First-principles data

LaScO<sub>3</sub> (P3m1), at 12 GPa
functional: PBEsol
static dielectric constant: 19.0
observed: LaScO3 (Pnma) at ambient pressure: static permittivity 30 (298 K)

InGa<sub>2</sub>N<sub>3</sub> (Cm), [010] axis strained uniaxially by -3%
functional: PBEsol
volume: 12.4 Å³/atom

Mg<sub>4</sub>SiGe (R-3m)
functional: PBE0@PBE
calculated band gap: 1.18 eV

Pb2HfZrS6 (Pmm2)
functional: PBE
calculated band gap: 1.20 eV

GeS, sheet, -0.5% biaxial strain in its plane
functional: HSE06@PBE
calculated band gap: 2.25 eV

AsSe (Fm-3m), in the unit cell of AsTe
functional: PBEsol
remark: doubtful
density of states within about 0.2 eV of the Fermi level: 0.781 states/eV per atom
mean Fermi velocity: 11.03 10⁵ m/s

Ba<sub>2</sub>CuTe<sub>3</sub> (P-6)
functional: SevenNet-l3i5 (machine-learned potential)
elastic constant C11: 33.32 GPa
elastic constant C12: 38.96 GPa
elastic constant C13: 17.46 GPa
elastic constant C33: 18.49 GPa
elastic constant C44: -0.30 GPa

CuPt-type InGaAs<sub>2</sub>, +2.4% (0001) biaxial strain
functional: PET-OMat-S (machine-learned potential)
remark: without LO-TO splitting
highest zone-center phonon: 228 cm-1

Fe<sub>9</sub>PtPd<sub>2</sub> (P4/mmm), +0.5% (001) biaxial strain
functional: MACE-MPA-0 (machine-learned potential)
volume: 13.0 Å³/atom

Cd6S2Se3Te (P31m), -1.2% uniaxial strain along [0001]
functional: Stillinger-Weber (force field)
volume: 27.5 Å³/atom

InGaSe2, sheet
functional: PBEsol
remark: doubtful
ionization potential: 6.07 eV

Ba<sub>2</sub>ZrSnO<sub>6</sub> (C2/m), in the unit cell of Pb<sub>2</sub>ZrSnO<sub>6</sub>
functional: HSE06@PBE
calculated band gap: 5.37 eV
observed: unstrained BaZr0.5Sn0.5O3 (alloy, Pm-3m): band gap 4.2 eV (UV-vis diffuse reflectance at room temperature)

CuAlI<sub>3</sub>Br (Cm)
functional: PBE+D3(BJ)
remark: doubtful
shortest distance from Cu to its first shell of neighbours: 2.661 Å

Y<sub>2</sub>GeSiO<sub>7</sub> (Cm), +1% (010) biaxial strain
functional: r2SCAN
remark: doubtful
hole mass (harmonic mean over directions): 2.598 m_e

MgSc2HfO6 (P-3m1)
functional: PBEsol
volume: 12.0 Å³/atom

Pb<sub>4</sub>SeTe<sub>3</sub> (C2/m)
functional: PET-OMAD-S (machine-learned potential)
volume: 32.1 Å³/atom

SrAl<sub>2</sub>HfO<sub>6</sub> (R32), at 8 GPa
functional: PBEsol
volume: 9.8 Å³/atom

AuAgIn<sub>3</sub> (C2)
functional: MACE-MPA-0 (machine-learned potential)
shear modulus (Hill average): 7.49 GPa
Young's modulus (Hill average): 21.20 GPa

SiC (P3m1), +3% uniaxial strain along [0001], other dimensions held
functional: GFN1-xTB (tight binding)
electron effective mass: 0.61 m_e
observed: unstrained SiC (α, P63mc): electron mass 0.6 m_e (averaged effective mass)

NiSnO<sub>3</sub> (R-3)
functional: TASK
calculated band gap: 2.19 eV

L10 FePt (P4/mmm), at 10 GPa
functional: PBE
density of states within about 0.2 eV of the Fermi level: 0.632 states/eV per atom
mean Fermi velocity: 5.233 10⁵ m/s
spin polarisation near the Fermi level: -35.77 %
largest spin moment on one atom: 2.867 μB
Drude plasma energy (mean over directions): 6.650 eV
Drude plasma energy (in the basal plane): 6.902 eV
observed: FePt (P4/mmm): ordered moment 2.8 μB (for Fe, by neutron diffraction, on a bulk sample)

La2YAl3O9 (P-3m1), -0.8% uniaxial strain along [11-20]
functional: SevenNet-l3i5 (machine-learned potential)
volume: 10.8 Å³/atom

TaNb<sub>3</sub>N<sub>4</sub> (P-6m2)
functional: PET-MAD-S 1.6 (machine-learned potential)
formation energy: -1.32 eV/atom

CuAl<sub>2</sub>B<sub>6</sub> (C2/m), -3.6% (001) biaxial strain
functional: PBEsol
volume: 8.1 Å³/atom